DFT results

V$_{2}$Sn in I4/mmm by TPSS → theoretical band gap 0.00 eV
Mn2S3 in R-3c, -1% biaxial strain in the (0001) plane by GGA-PBEsol → theoretical band gap 0.00 eV
Ta$_{2}$Ag$_{2}$C in R$\bar{3}$m by r²SCAN → theoretical band gap 0.00 eV
Ba$_{2}$DyBiO$_{6}$ in Fm$\bar{3}$m, at 4 GPa by GGA-PBEsol → theoretical band gap 0.00 eV
RbLi2BrCl2 in Immm by N12-SX → theoretical band gap 6.13 eV
Ir$_{2}$Pd$_{2}$CoNi$_{3}$Si$_{4}$ in Fmm2, +0.75% shear deformation between [010] and [100] by HSE → theoretical band gap 0.00 eV
YCoZn4 in F-43m, at 7.5 GPa by LDA → theoretical band gap 0.35 eV
La$_{12}$Pb$_{3}$Al in P4/mmm by HSE → theoretical band gap 0.00 eV
C$_{18}$H$_{8}$N$_{4}$O$_{2}$ in P2$_{1}$/c, at 1 GPa by rev-vdW-DF2 → theoretical band gap 1.24 eV
Ba$_{2}$YInAg$_{2}$S$_{2}$Se$_{4}$ in C2/m by mBEEF → theoretical band gap 1.07 eV
PbZn$_{5}$Se$_{2}$Te$_{4}$ in P3m1, at the lattice parameters of HgZn$_{5}$Se$_{2}$Te$_{4}$ by PBEsol0 → theoretical band gap 2.02 eV
CFN in Imm2 by EV93 → theoretical band gap 6.14 eV
Mg$_{3}$Hg$_{4}$Se$_{7}$ in R3m, ordered R3m structure with 43% unlike-atom pairs by GGA-PBEsol → theoretical band gap 0.00 eV
Ni$_{2}$SSe$_{2}$ in R$\bar{3}$m by HSE → theoretical band gap 0.00 eV
FePt$_{2}$Ni in P4/mmm, (001) in-plane biaxial strain of -0.75% by GGA-PBEsol → theoretical band gap 0.00 eV
C$_{10}$H$_{4}$N$_{4}$S$_{4}$ in P2$_{1}$/c by HSE03 → theoretical band gap 2.05 eV [experiment: optical gap 2.61 eV (powder, diffuse reflectance)]
RhCuSn$_{3}$ in I4mm by GGA-PBEsol → theoretical band gap 0.00 eV
PdGa in Pm-3m by GW (G₀W₀@PBEsol) → theoretical band gap 0.00 eV
C26H17F2NO4 in P-1, at 2 GPa by HSE06+D3(BJ) (remark: doubtful: the cell isn't fully relaxed) → theoretical band gap 3.76 eV
BaNiBiO$_{6}$ in P312 by GGA-PBEsol → theoretical band gap 0.00 eV
Cs$_{2}$LiYI$_{6}$ in Fm$\bar{3}$m, ε_[110] = +2%, uniaxial by HSE → theoretical band gap 4.05 eV
MnNi$_{4}$ in I4/m by GGA-PBEsol → theoretical band gap 0.00 eV
Ti$_{2}$Au$_{2}$AlIn in P$\bar{4}$m2 by HSEsol+SOC → theoretical band gap 0.84 eV
Cd$_{2}$Zn$_{3}$S$_{3}$Te$_{2}$ in R3m by B3LYP → theoretical band gap 1.54 eV
MnFe2B4 in Immm by LDA → theoretical band gap 0.00 eV
Zn$_{2}$Hg$_{2}$SSe$_{3}$ in P3m1 by B3PW91 → theoretical band gap 1.11 eV
Hf$_{4}$TiS$_{5}$Se$_{5}$ in P3m1, (0001) in-plane biaxial strain of -1% by HSE06+D3(BJ) (remark: doubtful: the run may have ended in a false, metastable or unconverged electronic or spin state) → theoretical band gap 0.67 eV
AlGa$_{2}$N$_{3}$ in Cmc2$_{1}$, ε_[001] = -3%, uniaxial by HSE06@PBE → theoretical band gap 4.03 eV [experiment: AlGa2N3 (alloy, P63mc): band gap 4.09 eV (film, photoluminescence peak)]
Lu6WO12 in R-3 by r²SCAN → theoretical band gap 3.01 eV
Sn2Ge2SeSTe2 in Pm, #6, 3 GPa by GLLB-SC → theoretical band gap 0.29 eV
AgSb$_{2}$F$_{12}$ in P$\bar{1}$, (001) in-plane biaxial strain of -0.8% by LDA → theoretical band gap 0.00 eV
h-BN, ε_[1$\bar{1}$00] = -1.2%, uniaxial by HSE06@PBE → theoretical band gap 4.85 eV [experiment: unstrained BN (hexagonal, P63/mmc): band gap 6.0 eV (direct)]